r2SCANh predicts that triclinic Ag8CuAs7Se16 (space group P-1) has a computed energy band gap of 0.00 eV. HSE06 predicts that rhombohedral TiVO3 (space group R3c) has a computed minimum vertical gap between the valence and conduction bands of 1.84 eV, a ρ_calc of 4.74 g cm⁻³ and an energy above the convex hull of competing phases of 21 meV per atom. r2SCAN gives orthorhombic Ni3Bi2Sb (space group Cmcm) a ρ_calc of 10.68 g cm⁻³, a crystal binding energy relative to isolated atoms of 3.55 eV/atom and a DOS at the Fermi level of 0.62 per eV per atom. r2SCAN gives tetragonal Ta2Ru3 (space group I4/mmm) (remark: the magnetic order is undecided) a largest local moment of 0.26 μ_B, a J_s of 0.07 T, an absolute value of the spin polarization at E_F of 44 % and an energetic preference for ferromagnetism over the lowest-lying alternative ordering of 1 meV per magnetic atom. r2SCAN gives tetragonal ordered RhIn0.75Ga0.25 (space group P4/mmm) a rigidity modulus of 70 GPa and an elastic modulus of 186 GPa. r2SCAN predicts that the (100) monoclinic SiTeS surface (space group P21/c) has a VBM depth below vacuum of 5.88 eV. r2SCAN predicts that the (001) tetragonal KMgBi surface (space group P4/nmm) has a VBM depth below vacuum of 2.30 eV. r2SCAN+U+rVV10 gives monoclinic MoAs2O7 (space group P21/c) a V/N of 13.9 Å^3/atom. When it is measured, the volume is 14.08 Å³/atom (293 K, diffraction). r2SCAN predicts that rhombohedral RaSrO2 (space group R-3m) has a magnetization M of 0.00 μB per atom. r2SCAN gives monoclinic Hg24Zn7PdSe32 (space group C2) a ρ_calc of 7.41 g cm⁻³, an energy above the convex hull of competing phases of 32 meV per atom, a crystal binding energy relative to isolated atoms of 2.03 eV/atom and a DOS at the Fermi level of 0.02 per eV per atom. r2SCAN+rVV10 predicts that rhombohedral RbBiTe2 (space group R-3m) has a rigidity modulus of 17 GPa and an elastic modulus of 42 GPa. r2SCAN predicts that half-Heusler ZrCoSb (space group F-43m) (remark: another defect is cheaper) has a formation energy E_f of the most favorable swap defect between two different elements of 5.72 eV. r2SCAN predicts that tetragonal Cd3Zn12RuSe16 (space group I-42m) has an E_f of -0.72 eV/atom. a hydrogen-like model (on r2SCAN's band mass) gives the Al interstitial in tetragonal ordered Ge0.25Si0.75 (space group P-4m2) (remark: a hydrogen-like estimate) a donor depth below E_c of 0.03 eV and a min(E_T − E_V, E_C − E_T) for the deepest defect level of 0.03 eV. r2SCAN+rVV10 gives tetragonal SrHg2In2 (space group I4/mmm) a computed energy band gap of 0.00 eV. r2SCAN predicts that the (0001) trigonal PbLa2Br2 surface (space group P-3m1) has a NH3 adsorption energy ΔE_ads in the molecular state from r2SCAN of -0.56 eV. r2SCAN predicts that cubic Ti6SnBi (space group Pm-3) has a V/N of 18.5 Å^3/atom. HSE06, on the structure from r2SCAN+U, of the electrons alone, at long wavelengths predicts that monoclinic Sr7Cu16FeO24 (space group Cm) has a refr. index of 2.162 and a birefringence of 0.582. r2SCAN gives monoclinic Cd2Ge2As3P (space group C2) an electronic contribution to the dielectric constant from r2SCAN of 13.54. r2SCAN+rVV10 gives rhombohedral ordered Sr0.8Ca0.2O (space group R-3m) a rigidity modulus of 64 GPa and an elastic modulus of 158 GPa. r2SCAN gives the (010) orthorhombic Ta2Nb3B6 surface (space group Cmmm) a γ_surf of 3.67 J/m2. r2SCAN, with faces that a learned potential relaxed and DFT didn't predicts that K2NiF4-type Sr2RuO4 (face: (0 0 1)) has a 5 nm particle formation energy from slabs optimized with a machine learning potential rather than DFT of -2.224 eV/atom. r2SCAN gives ScZrFe4 (space group F-43m) a V/N of 14.7 Å^3/atom. r2SCAN predicts that monoclinic Pd8Ge2Te (space group C2/m) has a magnetization M of 0.00 μB per atom. r2SCAN gives La3Pd4Si4 (space group Immm) a rigidity modulus of 39 GPa and an elastic modulus of 104 GPa. r2SCAN predicts that copper dissolved at low concentration in tetragonal MnFeCo2 (space group P4/mmm) has a dilute heat of solution of Cu of 0.36 eV, a Cu dissolution enthalpy under solute-saturated conditions of 0.36 eV, a Cu-induced volume change per dopant atom of 5.2 Å³ and a ΔH_sol(saturation) − ΔH_sol(elemental reference) of 0.00 eV. r2SCAN+rVV10 predicts that rhombohedral Hg2In2Te (space group R-3m) has a formation energy E_f of the most favorable swap defect between two different elements of 0.27 eV. r2SCAN gives CuIn3P2Te2 (space group P-4m2) a magnetization M of 0.00 μB per atom. r2SCAN predicts that tetragonal Sc5AsSe4 (space group I4/m) has a rigidity modulus of 49 GPa and an elastic modulus of 123 GPa. r2SCAN+rVV10 gives Sb4As3Se (space group Pm) a magnetization M of 0.00 μB per atom. r2SCAN gives orthorhombic YZrGa3 (space group Cmcm) a crystal elongation from the Wulff construction of 1.13, a flatness of the crystal's equilibrium form of 1, a ⟨γ⟩_Wulff of 1.39 J/m2, a formation energy at a particle size of 5 nm of -0.500 eV/atom and a sphericity (Wulff construction) of 0.93. r2SCAN predicts that ErFeO3 (space group Pnma) has a rigidity modulus of 90 GPa and an elastic modulus of 235 GPa.